First-principles data

Q: What does DFT-PBEsol give for fcc cobalt metal?
A: The cell volume per atom is 10.4 A^3/atom.
When it is measured, the volume is 11.13 Å³/atom (diffraction).

Task: estimate the DFT (LDA) result for a sheet of GeCrTe3 (+3.6% biaxial strain in its plane).
Answer: calculated electronic band gap 0.67 eV

Q: What does PET-OMAD-S (machine-learned potential) give for strontium hafnium oxide [P4/mbm, No. 127] (-1.5% biaxial strain in the (110) plane) (remark: without LO-TO splitting)?
A: The highest-frequency Γ mode without LO–TO splitting is 796 1/cm.

Task: estimate the SevenNet-l3i5 (machine-learned potential) result for intermetallic Pd3Ag3Sn2 [Pmm2, No. 25].
Answer: formation energy per atom -0.29 eV per atom

Task: estimate the DFT (r2SCAN) result for ordered InP0.5Sb0.5 [P-4m2, No. 115].
Answer: cell volume per atom 30.2 A^3/atom

Q: What does PET-OMat-S (machine-learned potential) give for the vanadium molybdenum nitride V5MoN6 [P-6m2, No. 187]?
A: The C44 is 205.4 GPa, the VRH Poisson's ratio is 0.225, the longitudinal wave speed c_L in a polycrystal is 9.921 km s⁻¹, the polycrystalline shear wave velocity is 5.911 km s⁻¹ and the θ_D^el is 940.7 K.

Task: estimate the DFT (r2SCAN) result for ordered In0.5Ga0.5N [Cm, No. 8].
Answer: calculated smallest valence-to-conduction band gap at the same k-point 0.814 eV
In the lab, In0.5Ga0.5N (alloy, wurtzite, P63mc) shows a band gap of 1.75 eV (film, 295 K, optical absorption).

Task: estimate the PET-OMat-S (machine-learned potential) result for BC2N [Pmm2, No. 25] (+1.5% uniaxial strain along [010]).
Answer: cell volume per atom 6.0 A^3/atom

Task: estimate the MACE-MPA-0 (machine-learned potential) result for Ga3ScO6 [R3].
Answer: cell volume per atom 10.5 A^3/atom

Task: estimate the DFT-PBE result for intermetallic Ag2PdSn [Pm, No. 6] (-2% biaxial strain in the (001) plane).
Answer: longest Pd–X distance (X = first-shell neighbor) 3.146 Å and lattice strain Δd/d_0 of the (001) planes 2.799 %

Task: estimate the DFT (LDA) result for cubic NaTaO3 [Pm-3m].
Answer: cell volume per atom 12.1 A^3/atom
As measured, it has a volume of 12.15 Å³/atom (diffraction).

Task: estimate the DFT-PBEsol result for the barium zirconium titanium oxide Ba2ZrTiO6 [Fm-3m, No. 225].
Answer: unit cell dimension a 8.146 Å, ρ_calc 6.264 g/cm3, avg. NN distance r_NN 2.170 Å, minimum distance from O to its nearest neighbors 1.978 Å and longest O–X distance (X = first-shell neighbor) 2.095 Å

Task: estimate the DFT-PBEsol result for VAsF [Cmmm, No. 65].
Answer: density of states within about 0.4 eV of the Fermi energy 0.488 states/eV per atom and maximum local spin moment 1.577 μB

Task: estimate the RPBE result for intermetallic NiCu2Zn [P4/mmm, No. 123] (+1% biaxial strain in the (001) plane).
Answer: cell volume per atom 12.5 A^3/atom
Experimentally, unstrained NiCu2Zn (P4/mmm) has a volume of 12.01 Å³/atom (diffraction).

Q: What does DFT (r2SCAN) give for barium cuprate [Cmcm, No. 63]?
A: The unit cell dimension a is 3.958 Å, the cell length b is 16.50 Å, the cell length c is 4.036 Å, the ρ_calc is 5.867 g/cm3, the avg. NN distance r_NN is 2.071 Å and the minimum nearest-neighbour distance for Cu is 1.872 Å.

Task: estimate the DFT-PBEsol result for ordered Sn0.125Si0.375Ge0.5 [P-43m, No. 215] (-2.25% biaxial strain in the (111) plane, other dimensions held) (remark: doubtful: the gap is so narrow that the bands may be crossed or inverted).
Answer: calculated electronic band gap 0.13 eV